compound & space group & case & functional & result & measured \\
\hline
monoclinic HgCu$_{12}$Sr$_{5}$Si$_{6}$Se$_{24}$ (001) surface & C2 & - & DFT (r2SCAN) & surface energy 0.24 J/m² & - \\
AsSeF & Pmn21 & - & r²SCAN+rVV10 & formation energy -1.06 eV per atom & - \\
Cd3Sn2TeI6Br2 & P-3m1 & interstitial H & r²SCAN+rVV10, against HSE06's band edges & formation energy of interstitial H⁺ at the valence-band top 1.88 eV & - \\
trigonal Ag$_{9}$Pt$_{6}$F$_{2}$ (0001) surface & P$\bar{3}$1m & - & RPBE & adsorption energy of O by RPBE 3.87 eV; adsorption energy of OOH by RPBE 4.65 eV; adsorption energy of O less that of OOH by RPBE -0.78 eV & - \\
B2SO6 & C2 & - & hybrid DFT (HSE06) & theoretical least direct gap 8.71 eV & - \\
Li3TaO4 & Pmn21 & - & hybrid DFT (HSE06) & theoretical band gap 7.02 eV & Li3TaO4 (alloy, Fm-3m): band gap 4.65 eV \\
rhombohedral ThMg$_{8}$Si$_{7}$F$_{48}$ & R$\bar{3}$ & - & DFT (r2SCAN) & density 3.40 g/cm³; energy above competing phases 36 meV/atom; cohesive energy 5.10 eV/atom & - \\
orthorhombic AlLi$_{3}$Sb$_{2}$ & Cmce & - & r²SCAN+rVV10 & bulk modulus 35 GPa & - \\
BeAl2SiN4 & Pmn21 & - & hybrid DFT (HSE06) & theoretical least direct gap 6.49 eV & - \\
KNaS4 & I-42d & - & r²SCAN+rVV10 & hole self-trapping energy 0.40 eV; depth of the self-trapped hole's level 1.18 eV & - \\
orthorhombic RuSiAsP (011) surface & Pnma & - & DFT (r2SCAN) & surface energy 1.38 J/m² & - \\
Ca15Mg6Sb4As2S12 & C2/m & - & r²SCAN+rVV10 & volume 24.7 Å³ per atom & - \\
rhombohedral SnBa$_{2}$B$_{6}$O$_{6}$S$_{6}$ & R$\bar{3}$ & - & hybrid DFT (HSE06) & theoretical least direct gap 3.67 eV; theoretical band gap with spin-orbit coupling 3.29 eV & - \\
cubic Be$_{2}$Cu (210) surface & Fd$\bar{3}$m & - & DFT (r2SCAN) & surface energy 2.56 J/m² & - \\
NaTlF4 & P63mc & (10-10) surface, against: Si & HSE06, as a correction to r²SCAN+rVV10 & ionisation energy by HSE06 10.42 eV; electron affinity by HSE06 5.98 eV & - \\
Ga3PSe2 & R3m & - & vdW-DF-cx & net magnetic moment 0.00 μB per atom & - \\